First-principles data

TiNiSi2, (001) film, about 10 Å thick (on the ordered crystal's own axes), with Ta for the outermost Ti
functional: r2SCAN meta-GGA
density of states within about 0.2 eV of the Fermi level: 0.590 states/eV per atom

TaWSe2Te2 in P3m1, Br_Se (next to 3 Ta), biaxial ε∥ = +2% on (0001), doping level 1/8
functional: rev-vdW-DF2
substitution energy: -0.55 eV

ordered W0.25Mo0.75S2 in Pm, two-dimensional structure, 1 ML
functional: PBE+D3(BJ)
energy of formation: -0.90 eV/atom

Ni3Sn(0001) in P63/mmc, 10.5 Å thick film
functional: DFT (PBEsol)
work function: 4.81 eV

CaAgCoAs2 in I-4m2, Pd substituting for Co, 1 in 6
functional: SevenNet-l3i5 (machine-learned potential)
substitution energy: -1.37 eV

wurtzite MgO(10-10), 8.6 Å thick film
functional: HSE06 hybrid DFT
theoretical smallest direct gap: 4.484 eV
experimental value: bulk MgO (Fm-3m): band gap 7.7 eV (approximate)

ordered GaP0.5Sb0.5(11-20) in R3m, 8.3 Å thick film
functional: DFT (PBE)
ionization energy: 4.86 eV

PtAl, (110) film, about 13 Å thick, with Ge for the outermost Al
functional: DFT (PBE)
work function: 4.61 eV

ordered ZnTe0.75Se0.25 in Amm2
functional: Stillinger-Weber (force field)
elastic Debye temperature: 240.7 K

bronze-phase TiO2
functional: SevenNet-l3i5 (machine-learned potential)
volume: 12.2 Å³/atom
experimental value: TiO2 (P42/mnm): volume 10.38 Å³/atom (diffraction)

pyrite-type PtP2, neutral V_Pt, supercell of 24 atoms, under platinum-rich conditions
functional: PW91
remark: doubtful: it includes the strain energy of another functional's geometry
defect formation energy: 5.89 eV

CoAuSb4 in P2/m
functional: DFT (PBE)
remark: doubtful: it includes the strain energy of another functional's geometry
energy of formation: 0.03 eV/atom

LiTaO3 in Cmcm
functional: DFT-LDA
theoretical band gap: 3.51 eV
experimental value: LiTaO3 (R3c): band gap 4.8 eV

Cs2SnBr2I4(110) in Imm2, 20.6 Å thick film
functional: HSE06@PBE
theoretical smallest direct gap: 1.402 eV
experimental value: Cs2SnBr2I4 (alloy, Fm-3m): band gap 1.4 eV (film, from diffuse reflectance spectra)

InAl5N6 in R3, neutral V_Al (site 2 of 3), simulation box of 24 atoms
functional: DFT-LDA
net spin moment of the cell: 3 μB
largest spin moment on one atom: 0.819 μB

MgGeN2(11-20) in P3m1, 6.4 Å thick film
functional: DFT (PBEsol)
electron affinity: 3.97 eV

boron subarsenide (B6As), neutral O_i, simulation box of 56 atoms
functional: HSE06@PBE
theoretical widest gap near the Fermi level: 3.337 eV
theoretical gap between filled and empty levels: 3.337 eV
experimental value: undoped B6As (R-3m): band gap 3.2 eV

TiMoC in I-4m2
functional: DFT-LDA
density of states within about 0.2 eV of the Fermi level: 0.597 states/eV per atom

Ba2Li2CS in P-6m2, (11-20) surface, 8.3 Å film
functional: PET-MAD-S 1.6 (machine-learned potential)
surface energy: 0.48 J/m2

InGaAl4P6 in P3m1
functional: DFT-LDA
elastic constant C33: 169.1 GPa
elastic constant C44: 40.96 GPa
highest zone-centre vibration of the computed cell: 480.7 cm⁻¹

ReMn5Pt2 in P4/mmm, neutral V_Pt (next to 12 Mn), simulation box of 32 atoms
functional: r2SCAN meta-GGA
density of states within about 0.4 eV of the Fermi level: 0.762 states/eV per atom
spin polarisation near the Fermi level: -7.61 %
net spin moment of the cell: 30.3 μB
largest spin moment on one atom: 3.807 μB

ordered Hf0.2Zr0.4Ti0.4N in Immm
functional: DFT (PBEsol)
mean distance from Ti to its 6 nearest neighbours: 2.191 Å

Mg4AlNbO8 in I-4, neutral H_i, simulation box of 28 atoms
functional: DFT (PBE)
largest shift of a host atom: 0.302 Å

ordered AlP0.5Sb0.5(11-20) in R3m, 4.1 Å thick film
functional: DFT (PBEsol)
surface energy: 0.55 J/m2

Pt2AgZn in P4/mmm
functional: PET-MAD-S 1.6 (machine-learned potential)
volume: 15.2 Å³/atom

CdTeMoO6 in P-421m, sheet, 2 layers
functional: rev-vdW-DF2
ionization energy: 8.21 eV

LaAu, (110) slab, thickness ≈ 10 Å
functional: DFT (PBE)
theoretical band gap: 0.00 eV

YScTa2O8 in P2, neutral Sc_i, simulation box of 24 atoms
functional: DFT-LDA
remark: doubtful
net spin moment of the cell: 0.009 μB
largest spin moment on one atom: 0.001 μB

ZnCdTi3O8 in R3m
functional: WC
remark: doubtful: it includes the strain energy of another functional's geometry
energy of mixing from Zn2Ti3O8 and Cd2Ti3O8 in the R-3m structure: 14.66 meV/atom

HfZrTi2O8 in Pm, neutral Hf-on-Ti antisite (site 2 of 2), 24-atom cell, from the pure elements
functional: DFT (PBEsol)
remark: doubtful
defect formation energy: -1.35 eV

Co2NiSi6 in P-3m1
functional: r2SCAN+rVV10
density of states within about 0.2 eV of the Fermi level: 0.209 states/eV per atom

Sc2Sb2S3Te3 in Cm
functional: PBE+D3(BJ)
lattice constant a: 19.26 Å
lattice constant b: 3.988 Å
lattice constant c: 6.899 Å
density: 5.128 g/cm³
mean distance to the nearest neighbour: 2.688 Å
β of the conventional cell: 96.89 °